According to HSE06@PBE, rhombohedral AlGaO3(11-20) [R3c, rhombohedral] (9.8 Å film) has a calculated VBM–CBM gap of 3.99 eV. Experimentally, AlGaO3 (alloy, R-3c) has a band gap of 6.45 eV (film, XPS energy-loss onset).
According to optB88-vdW, the Cu(i)× defect in cubic ordered Na0.75Li0.25I [P-43m, cubic] (32-atom cell) has a net spin magnetization integrated over the cell of 1 μ_B and a max. atomic spin moment ms of 0.492 μ_B.
At the PBEsol level, trigonal AsBGaN [P3m1, trigonal] shows a lattice parameter a of 3.274 Å, a lattice constant c of 5.481 Å, a volumetric mass density of 5.531 g/cm³, a ⟨dNN⟩ of 1.800 Å and an average nearest-neighbor distance for boron atoms of 1.569 Å.
According to LDA, the (11-20) surface of InGaNSb [P3m1] (3.9 Å film) has an ionisation energy of 5.02 eV.
At the LDA level, tetragonal F4GaRb(100) [I-4m2, tetragonal] (11.1 Å film) shows an ionisation energy of 8.74 eV.
At the r²SCAN level, the V(Na)× defect in a sheet of NaO4TiW (28-atom cell) (remark: doubtful) shows a work function φ of 6.73 eV.
According to PBE, orthorhombic ordered Ta0.5Nb0.5Ga3(110) [Cmme, orthorhombic] (4.6 Å film) has a surface energy per unit area of 1.09 J m⁻².
At the PET-OMAD-S (machine-learned potential) level, WTeMoO9 [P3m1] (remark: doubtful: the cell and its end members may not have kept one structure) shows a W2MoO9–Te2MoO9 mixing energy (P-3m1 endmembers as reference) of -16.53 meV/atom.
According to PBEsol, orthorhombic ordered Ba1.5Sr0.5Bi [Immm, orthorhombic] (remark: without LO-TO splitting) has an ω_max(Γ) of 114 cm^-1.
According to r²SCAN, the Si(C)× defect (site 1 of 6) in trigonal C6PbSi5 [P3m1, trigonal] (36-atom cell, from the pure elements) (remark: doubtful: it includes the strain energy of another functional's geometry) has a defect formation enthalpy ΔHf of 3.36 eV.
According to r²SCAN, monoclinic ordered Zr0.2Ti0.8N(100) [C2/m, monoclinic] (17.5 Å film) has a work function φ of 3.85 eV.
At the revPBE level, matlockite-type BrFSr(100) [P4/nmm, tetragonal] (10.5 Å film) shows an ionisation energy of 5.70 eV.
At the PBEsol level, a neutral P interstitial in ZrCuSiP [P4/nmm] (32-atom cell, from the pure elements) shows a defect formation enthalpy ΔHf of 3.37 eV.
According to PBE+D3(BJ), Pb substituting for Al (site 8 of 8) in Al8Se7S [Cm] (1 in 16) has a substitutional energy of 1.89 eV.
According to LDA, orthorhombic AsInPd2 [Pmn21, orthorhombic] has a formation energy per atom of -0.47 eV/atom.
According to PBE, fcc iron(001) [Fm-3m, cubic] (7.0 Å film) (remark: not the ground state; doubtful) has a geometric slab thickness excluding atomic radii of 5.534 Å.
At the RPBE level, orthorhombic ordered Sn0.5Si0.5O2(110) [C2221, orthorhombic] (10.2 Å film) shows an EA of 5.50 eV.
According to r²SCAN, cubic C4Ta3W [Pm-3m, cubic] (remark: doubtful: the cell and its end members may not have kept one structure) has a TaC–WC mixing energy (Fm-3m endmembers as reference) of 8.679 meV/atom.
According to PBEsol, tetragonal ordered Zn0.5Cd0.5Te(110) [I-42d, tetragonal] (8.9 Å film) has an ionisation energy of 5.25 eV.
At the LDA level, the V(Te)× defect in hexagonal Ni2SbTe2 [P63/mmc, hexagonal] (30-atom cell) shows a density of states within about 0.4 eV of the Fermi energy of 0.580 states/eV per atom.
At the PBEsol level, orthorhombic MnNbP(010) [Pnma, orthorhombic] (7.1 Å film) shows a work function φ of 4.43 eV.
According to GFN1-xTB (tight binding), the V(Si)× defect (site 3 of 7) in trigonal ordered Sn0.125Si0.875 [P3m1, trigonal] (32-atom cell) has a density of states within about 0.4 eV of the Fermi energy of 0.240 states/eV per atom.
At the PBEsol level, rhombohedral BiFeO3 (bismuth ferrite) [R3c, rhombohedral] (remark: not the ground state) shows a magnetic moment of 0.64 μB per atom. In the lab, BiFeO3 (perovskite) shows a saturation moment per atom of 0.01 μB (in a saturating field, 5 K, weak ferromagnetism of canted antiferromagnet, epitaxial film, SQUID magnetometry).
At the PBE+D3(BJ) level, the Se(S) defect (site 1 of 3) in trigonal NbS3TeW [P3m1, trigonal] (1 in 12) (remark: doubtful) shows a density of states within about 0.4 eV of the Fermi energy of 0.503 states/eV per atom.